Computed values

Formula; Symmetry; Case; Functional; Remark; Computed VBM–CBM gap [eV]; measured
PtBi2; I4/mmm; +2% biaxial strain in the (001) plane, other dimensions held; PBE+D3(BJ); -; 0.00; unstrained PtBi2 (β, Pa-3): band gap = 0 eV (a metal, no gap)
B1 HgTe; -; relaxed from P3121; DFT-HSE06; doubtful: the cell's symmetry or starting geometry may have kept it from a lower structure; 0.00; HgTe (F-43m): band gap = 0 eV (a semimetal, at an unstated temperature)